DFT (PBEsol) predicts that Ta2VSiC4 in P3m1 has a volume of 12.4 Å³/atom. hybrid DFT (HSE06) gives CaMgZnSi2 in I-4m2 a density of states within about 0.2 eV of the Fermi level of 0.170 states/eV per atom, a shear modulus (Hill average) of 39.26 GPa, a Young's modulus (Hill average) of 97.75 GPa, an elastic constant C11 of 121.8 GPa, an elastic constant C12 of 29.31 GPa and an elastic constant C13 of 33.59 GPa. DFT (PBEsol) gives PbBe3S3Se in Pmm2 a formation energy of -0.70 eV/atom. DFT (r2SCAN) gives Cd2Hg3ZnS6 in Cm (at 8 GPa) a lattice constant a of 14.84 Å, a lattice constant b of 3.968 Å, a lattice constant c of 9.362 Å, a density of 6.813 g/cm³, a mean distance to the nearest neighbour of 2.386 Å and a shortest distance from Cd to its first shell of neighbours of 2.445 Å. PBEsol+SOC gives VPt8 in I4/mmm a density of states within about 0.2 eV of the Fermi level of 1.064 states/eV per atom. rVV10 predicts that carbon dioxide in Cmce (at 0.5 GPa) has a shear modulus (Hill average) of 5.89 GPa, a Young's modulus (Hill average) of 15.47 GPa and a Poisson's ratio (Hill average) of 0.313. Experiment gives CO2 (Pa-3) at ambient pressure a Poisson's ratio of 0.26 (80 K). Experiment gives CO2 (solid, Pa-3) at ambient pressure a Young's modulus of 13.12 GPa (80 K). DFT (PBEsol) gives KTlCl4 in I41/a a volume of 30.1 Å³/atom. Experiment gives it a volume of 30.33 Å³/atom (diffraction). mBEEF gives Rb3CoH6 in Fm-3m a formation energy of -0.28 eV/atom. SevenNet-0 (machine-learned potential) gives BaAuO2 in Cmmm a volume of 18.7 Å³/atom. SevenNet-l3i5 (machine-learned potential) gives La2FeTe in R-3m a formation energy of -0.51 eV/atom. MACE-MPA-0 (machine-learned potential) gives Ge6Se5 in C2/m a shear modulus (Hill average) of 13.74 GPa, a Young's modulus (Hill average) of 31.96 GPa, a Poisson's ratio (Hill average) of 0.163, a longitudinal speed of sound in a polycrystal of 2.574 km/s, a transverse speed of sound in a polycrystal of 1.633 km/s and an elastic Debye temperature of 184.5 K. hybrid DFT (HSE06) gives La6SiPb2 in Amm2 a density of states within about 0.2 eV of the Fermi level of 0.650 states/eV per atom.